Formula & Symmetry & System & experimental value & Functional & Remark & Formation energy from the elements [eV atom⁻¹] \\
\hline
BaSr$_{2}$Hf$_{3}$O$_{9}$ & P$\bar{3}$m1, No. 164 & - & - & GGA-PBE & - & -3.43 \\
WTiMo2Te8 & P3m1 & - & - & rev-vdW-DF2 & - & -0.28 \\
Lu2CdS4 & Fd-3m & - & - & PBE+D3(BJ) & doubtful: it includes the strain energy of another functional's geometry & -1.76 \\
CuInS2 & Pmn21 & - & CuInS2 (I-42d): formation enthalpy = -0.5744 eV/atom & PET-MAD-S 1.6 (machine-learned potential) & - & -0.59 \\
ScYN2 & C2/m & - & - & LDA & - & -2.15 \\
TiSiO4 & P2 & - & - & MS2 & doubtful: it includes the strain energy of another functional's geometry & -2.96 \\
ZrSiO$_{4}$ & P$\bar{6}$m2, No. 187 & - & ZrSiO4 (phase not stated): formation enthalpy = -2033.4 kJ/mol (298 K) & GGA-PBEsol & - & -3.06 \\
CsScNb$_{2}$O$_{7}$ & P4/mmm, No. 123 & - & - & GGA-PBEsol & - & -2.69 \\
TaAs & Fm$\bar{3}$m, No. 225 & - & - & SCAN & doubtful: it includes the strain energy of another functional's geometry & 0.05 \\
InGa2Al2P5 & R3m & - & - & PET-MAD-S 1.6 (machine-learned potential) & - & -0.56 \\
Ca$_{2}$HfSnO$_{6}$ & C2/m, No. 12 & - & - & LDA & - & -3.14 \\
ReSSe & - & sheet & - & LDA & - & -0.36 \\